Compound; Space group; Case; Theory; Result; experiment
Cs2RbInI4; P2/m; -; HSE06 hybrid DFT; calculated smallest direct gap 3.785 eV; -
TaPt2; No. 71; +1.2% shear, axes [100] and [010]; DFT (PBEsol); "density of electronic states g(E) within roughly 0.2 eV on either side of the Fermi level 0.507 states/eV per atom; average electron speed at the Fermi level 6.217 10⁵ m/s; energy relative to the unstrained structure 1.143 meV/atom; shearing stress (τ) 1.968 GPa"; -
Ga2Se2Te; No. 109; ε_biax = +3% in the (100) plane; DFT-LDA; volume per atom 28.7 Å³/atom; unstrained Ga2Se2Te (I41md): volume = 28.26 Å³/atom (diffraction)
NiGaSn; No. 216; -; WC; enthalpy of formation -0.22 eV atom⁻¹; -
MgCd2Be2Te5; I-4m2; +1.12% shear strain between [001] and [110]; mBEEF; "energy relative to the unstrained structure 0.318 meV/atom; shearing stress (τ) 0.308 GPa"; -
MgSe; No. 136; under 1.5 GPa; HSE06 hybrid DFT; "lattice parameter a 7.065 Å; c 4.250 Å; mass density 3.233 g/cc; ⟨d_NN⟩ 2.528 Å; minimum distance from Mg to its nearest neighbors 2.528 Å; maximum first-shell bond length around magnesium 2.567 Å"; MgSe (phase not stated) at ambient pressure: density = 4.21 g/cm³
ZnTe; No. 216; -; r2SCAN+D3(BJ)+SOC; volume per atom 28.1 Å³/atom; volume = 28.22 Å³/atom (diffraction)
ZrAlN2; I41/amd; on the lattice of NbAlN2; r2SCAN meta-GGA; density of electronic states g(E) within roughly 0.2 eV on either side of the Fermi level 0.201 states/eV per atom; -
KMg4Sb3; No. 166; ε_biax = +1% in the (0001) plane; evGW0@r2SCAN; calculated smallest direct gap 1.694 eV; -
Mo2Ru3Ni; P-6m2; -; DFT (PBEsol); "density of electronic states g(E) within roughly 0.2 eV on either side of the Fermi level 1.147 states/eV per atom; spin polarization P close to the Fermi level -9.58 %; arithmetic mean of the Voigt and Reuss shear moduli 117.6 GPa; Hill-averaged Young's modulus 310.1 GPa; stiffness matrix element C11 439.5 GPa; stiffness matrix element C12 220.9 GPa"; -
Hg4SSe3; No. 156; -; r2SCAN+D3(BJ); volume per atom 28.2 Å³/atom; -
MgCdSTe; No. 160; -; BEEF-vdW; volume per atom 29.9 Å³/atom; -
KHg2InSe4; I222; +3% shear strain between [100] and [010]; r2SCAN meta-GGA; "⟨d_NN⟩ 2.629 Å; minimum distance from Se to its nearest neighbors 2.473 Å; maximum first-shell bond length around selenium 2.615 Å"; -
Co2B; No. 140; -; AM05; net spin moment 0.58 Bohr magnetons per atom; net moment = 0.54 μB/atom (at a low temperature, by magnetometry, on a single crystal)
Hf4Ir4BiSb3; No. 215; -; DFT (PBEsol); enthalpy of formation -0.82 eV atom⁻¹; -
Hf3RuCd2; No. 123; -; DFT-LDA; calculated band gap 0.00 eV; -